Simulation summary

Within GFN1-xTB (tight binding), Al1 Ga5 P6 [Cm] (-1% isotropic strain within the (100) plane) is found to have a volume of 22 A^3/atom. Within SevenNet-0 (machine-learned potential), Al1 As1 Bi1 P1 [P3m1] is found to have a volume of 28 A^3/atom. W2S3Se [Cm] (at 4 GPa) was studied in GFN1-xTB (tight binding) (remark: doubtful), where its effective mass of electrons equals 0.58 m_e. Cd1 Se4 Y2 [P3m1] (external pressure of 0.5 GPa) was studied in B3LYP, where its computed minimum direct band gap equals 1.651 eV. beta-Si3N4 [P6_3/m] was studied in PET-OMAD-S (machine-learned potential), where its enthalpy of formation equals -1.3 eV atom⁻¹. In the lab, it shows a formation enthalpy of -828 kJ/mol (powder, 298.15 K, fluorine combustion calorimetry). tetragonal CuI (uniaxial strain ε = -1% along [110]) was studied in DFT-LDA, where its frequency of the lowest Γ-point optical mode (negative values denote imaginary frequencies) equals 37.67 cm⁻¹. Ni4 Zn1 Zr1 [F-43m] was studied in SevenNet-l3i5 (machine-learned potential), where its enthalpy of formation equals -0.4 eV atom⁻¹. An ultrathin sheet of Mo2 Se1 Te3 was studied in DFT (r2SCAN) (remark: doubtful), where its ionisation energy equals 5.2 eV.